First-principles data

Calculations on Bi substituting for Pt in PtTe2 (P-3m1) (1 in 9) with r²SCAN-L (remark: doubtful: it includes the strain energy of another functional's geometry) yield a ΔE_sub of 1.62 eV.

Calculations on Pt2Co3Ru3Al8 (I4/mmm, no. 139) with PBEsol+DMFT yield a computed E_g of 0.00 eV.

Calculations on the neutral point defect V_Sr in SrRu2GeAs (I4mm, no. 107) (25 atoms/cell) with rev-vdW-DF2 yield a mean density of states in a window of roughly ±0.4 eV centred on E_F of 0.554 states/eV per atom.

With r²SCAN, we obtain for the neutral point defect V_Ti in Ti2Rh9Zn (P4/mmm, no. 123) (48 atoms/cell) a mean density of states in a window of roughly ±0.4 eV centred on E_F of 0.905 states/eV per atom.

With PET-OMat-S (machine-learned potential), we obtain for GaP (P42/mnm, no. 136) an average volume per atom of 22.0 Å³/atom. In the lab, GaP (F-43m) shows a volume of 20.24 Å³/atom (diffraction).

Calculations on the point defect Sn_In (site 2 of 2) in La9In3N2 (P-3m1, no. 164) (sublattice concentration 1/6) with GGA-PBEsol yield a mean density of states in a window of roughly ±0.4 eV centred on E_F of 0.908 states/eV per atom.

Calculations on a film with its surfaces parallel to the (100) planes of GaSb (roughly 14 angstroms thick) with rSCAN yield a WF of 4.43 eV.

Calculations on a film with its surfaces parallel to the (001) planes of MoNi2 (about 11 Å thick, with silicon in place of the outermost nickel) with r²SCAN yield a WF of 5.10 eV.

Calculations on the point defect Ta_Ti in TiRh4Zn2Al (P4/mmm, no. 123) (sublattice concentration 1/4) with r²SCAN yield an a-axis lattice constant of 4.237 Å, a lattice parameter c of 6.058 Å, an average nearest-neighbor distance at the 8-coordinate dopant site of 2.627 Å and a change in average atomic volume of 0.680 %.

With RPA@r²SCAN, we obtain for Ta2VN3 (R32) an E_form of -1.23 eV per atom.

Calculations on the point defect Cd_Cu in MnCo2CuN (P2/m, no. 10) (sublattice concentration 1/6) with GGA-PBEsol yield a mean density of states in a window of roughly ±0.4 eV centred on E_F of 0.926 states/eV per atom, a spin polarization P close to the Fermi level of -22.81 %, a total magnetic moment per cell of 24.85 μ_B and a largest on-site spin moment of 2.236 μ_B.

Calculations on Al substituting for Sn in URuSn (P31m) (1 in 9) with GGA-PBEsol yield a ΔE_sub of -0.16 eV.